Simulation summary

| formula | symmetry | case | functional | remark | highest phonon wavenumber at q = 0 (without LO–TO splitting) [1/cm] | measured |
|---|---|---|---|---|---|---|
| YScIn | P4/nmm, #129 | - | PET-OMAD-S (machine-learned potential) | without LO-TO splitting | 213 | - |
| SrRh₃Sn₂ | P6mm, #183 | - | PET-OMat-S (machine-learned potential) | without LO-TO splitting | 233 | - |
| Nb₅Ag | Cmmm, #65 | +1.5% strain applied along the [100] axis | MACE-MPA-0 (machine-learned potential) | without LO-TO splitting | 193 | - |
| Ge3Si7 | Imm2 | +0.5% uniaxial strain along [010] | hybrid DFT (HSE06) | without LO-TO splitting | 510 | Ge3Si7 (alloy, Fd-3m): highest zone-centre phonon 499 cm⁻¹ (film, Raman) |
| Ba₂LaRuO₆ | R-3, #148 | biaxially strained by -0.75% in the (0001) plane | hybrid DFT (HSE06) | not the ground state; without LO-TO splitting | 768 | - |
| SrCd₅ | P6/mmm, #191 | - | DFT (r2SCAN) | without LO-TO splitting | 133 | - |
| P (elemental phosphorus) | P2/m, #10 | +0.5% strain applied along the [010] axis | rVV10 | without LO-TO splitting | 446 | unstrained P (orthorhombic A17 black phosphorus, Cmce): highest zone-centre phonon 467 cm⁻¹ (Raman) |
| ordered Ge₀.₅Si₀.₅O₂ | I4₁md, #109 | +2% strain applied along the [110] axis | DFT-PBEsol | without LO-TO splitting | 866 | - |
| Zn3GaAlO6 | R3m | - | DFT-PBEsol | without LO-TO splitting | 700 | - |
| Cd₂Fe₃Si | R-3m, #166 | - | DFT-PBEsol | without LO-TO splitting | 416 | - |
| Cs2Na2OIBr | I4mm | - | DFT-PBEsol | without LO-TO splitting | 294 | - |
| AgHgPSe₄ | Pc, #7 | - | DFT (r2SCAN) | without LO-TO splitting | 419 | - |
| Mg₃Sc₄Ru | P4/mmm, #123 | - | DFT-PBEsol | without LO-TO splitting | 299 | - |
| CaLaRuNi | Amm2, #38 | - | PET-OMat-S (machine-learned potential) | without LO-TO splitting | 246 | - |
| RbBrF₂ | P6₃/mmc, #194 | biaxially strained by -2% in the (0001) plane | DFT (LDA) | without LO-TO splitting | 528 | - |
| Y₄GeO₈ | C2/m, #12 | - | DFT (r2SCAN) | without LO-TO splitting | 761 | - |
| TiPt2 | Immm | - | PET-MAD-S 1.6 (machine-learned potential) | without LO-TO splitting | 218 | - |
| KRbLaYTe₄ | P2/m, #10 | +1.6% equibiaxial strain in (001), other strain components zero | hybrid DFT (HSE06) | without LO-TO splitting | 159 | - |
| Mg₄Hg₂Te₃S₃ | P1, #1 | - | DFT-PBEsol | without LO-TO splitting | 350 | - |
| orthorhombic copper germanium selenide | Imm2, #44 | - | PET-OMat-S (machine-learned potential) | without LO-TO splitting | 252 | - |
| Cs₂YbCl₄ | I4/mmm, #139 | biaxially strained by +0.75% in the (001) plane | SevenNet-0+D3(BJ) (machine-learned potential) | without LO-TO splitting | 229 | - |
| TiS₃ (titanium trisulphide) | Cmcm, #63 | +1.5% equibiaxial strain in (010), other strain components zero | DFT (LDA) | without LO-TO splitting | 548 | unstrained TiS3 (monoclinic, P21/m): highest zone-centre phonon 556 cm⁻¹ (300 K, Raman spectroscopy) |
| VNi₂Ag | P4/mmm, #123 | - | PET-OMat-S (machine-learned potential) | without LO-TO splitting | 268 | - |
| Sc₃CuZn₃Si₂ | P-62m, #189 | - | DFT-PBEsol | without LO-TO splitting | 352 | - |